DFT results

According to DFT (PBEsol), Al4P2AsSb [R3m] ((0001)-plane biaxial strain: +3%) has an atomic volume of 24.1 Å^3/atom.
According to r2SCAN meta-GGA, BaAl3Si [I4mm] (on the lattice of BaGa3Si) (remark: doubtful: two programs disagree under PBEsol) has an average nearest-neighbor distance ⟨d_NN⟩ of 2.741 Å.
According to HSE06 hybrid DFT, NbPt2 [I4/mmm] has a bulk elastic modulus of 263 GPa.
According to r2SCAN+D3(BJ), SO2 [Aea2] (remark: doubtful) has a lattice parameter a of 5.901 Å, a b-axis length of 5.831 Å and a c of 6.060 Å. Experimentally, it has a = 6.07, b = 5.94, c = 6.14 Å (143 K, diffraction, on the paper's own axes).
According to DFT (PBEsol), Zn2SnS4 [I-42m] has a Θ_D (elastic) of 284.8 K.
According to DSH, Al2PAs [Pmc2_1] has a computed E_g^dir of 2.599 eV.
According to optB86b-vdW, Al3BP3As [Pmm2] ((001)-plane biaxial strain: +0.75%) has an atomic volume of 18.9 Å^3/atom.
According to HSE06 hybrid DFT, HfTa2W3 [Cmm2] has an enthalpy of formation of 0.09 eV/atom.
According to DFT (PBEsol), Y2Rh3Ge [R-3m] has a D(E) averaged from about 0.4 eV below to about 0.4 eV above E_F of 0.530 states/eV per atom.
According to HLE17, CuHg2BSe2S2 [Pmn21] has a computed E_g^dir of 0.914 eV.
At the DFT (PBEsol) level, Cs2BaH4 [I4/mmm] shows a bulk elastic modulus of 13 GPa.
At the rVV10 level, Ca2In2S5 [P-3m1] ((0001)-plane biaxial strain: +1.6%) shows a strain energy of 3.511 meV atom⁻¹ and an average in-plane stress (σ_xx + σ_yy)/2 (tensile > 0) of 1.340 GPa.
According to DFT (PBEsol), La2Rh3Ge [R-3m] has a frequency of the lowest Γ-point optical mode (negative values denote imaginary frequencies) of 78.67 1/cm, a phonon contribution to the basal-plane electrical resistivity at room temperature of 36.45 μΩ·cm, a c-axis resistivity due to electron-phonon scattering at room temperature of 19.84 μΩ·cm, an electron-phonon coupling parameter of 0.463 and an electron mean free path at room temperature of 5.112 nm.
According to HISS, TaZrSi [Fmmm] has an atomic volume of 17.2 Å^3/atom.
At the r2SCAN meta-GGA level, NaLi2AcP2 [P-3m1] ((0001)-plane biaxial strain: -3%) shows an atomic volume of 19.4 Å^3/atom.
At the TPSS level, In4GaAs2Sb3 [R3m] (remark: doubtful: it includes the strain energy of another functional's geometry) shows an enthalpy of formation of -0.11 eV/atom.
At the HSE06 hybrid DFT level, ZnSeF [C2] (+1.6% biaxial strain in the (001) plane) shows an atomic volume of 23.4 Å^3/atom.
At the HSE06 hybrid DFT level, scheelite-type YVO4 [I4_1/a] shows a computed band gap of 4.40 eV. Experiment gives YVO4 (I41/amd) an optical gap of 4.0 eV (absorption edge, approximate).
At the DFT (PBEsol) level, LaPdSi [P-6m2] (+1.2% uniaxial strain along [1-100]) shows a frequency of the lowest Γ-point optical mode (negative values denote imaginary frequencies) of 97.05 1/cm.
At the DFT-LDA level, Cd2HgZnS4 [P3m1] shows an enthalpy of formation of -0.60 eV/atom.
According to HSE06 hybrid DFT, MgZn2STeSe [C2] (remark: doubtful: it includes the strain energy of another functional's geometry) has an energy of mixing ΔE_mix (reference states: MgZn2SSe2 and MgZn2STe2, both in space group Imm2) of 7.87 meV atom⁻¹.
According to DFT (PBEsol), AuIrS2 [R-3m] has a Θ_D (elastic) of 248.4 K.
According to MACE-MPA-0 (machine-learned potential), MgPt2Co [C2/m] has an atomic volume of 14.6 Å^3/atom.
According to PET-OMat-S (machine-learned potential), NbVRh4Sn2 [Cmmm] (remark: not the ground state) has an atomic volume of 16.0 Å^3/atom.